Simulation summary

According to r²SCAN, Sn₂LaCsO₆ (No. 123) has a computed band gap of 1.72 eV.

According to HSE, C₁₀H₁₄O₄Pt (No. 2) (under biaxial strain of -1% in the (001) plane) has a computed band gap of 3.49 eV.

At the HSE level, Al₂Ga₃In₂P₇ (No. 160) shows a computed band gap of 1.87 eV.

At the r2SCAN-L level, B2 TiPd (Pm-3m) (at 7.5 GPa) shows a computed band gap of 0.00 eV.

According to AK13, Sr3SiO (Imma) has a computed band gap of 0.98 eV. When Sr3SiO (Pnma) is measured, the band gap is 0.84 eV (powder, diffuse reflectance).

At the GGA-PBEsol level, Zn2LuSbO6 (C2/m) shows a computed band gap of 1.66 eV.

At the HSE level, AlGaBP₃ (No. 44) shows a computed band gap of 1.54 eV.

According to r²SCAN, IrFe₅Si₂ (No. 115) has a computed band gap of 0.00 eV.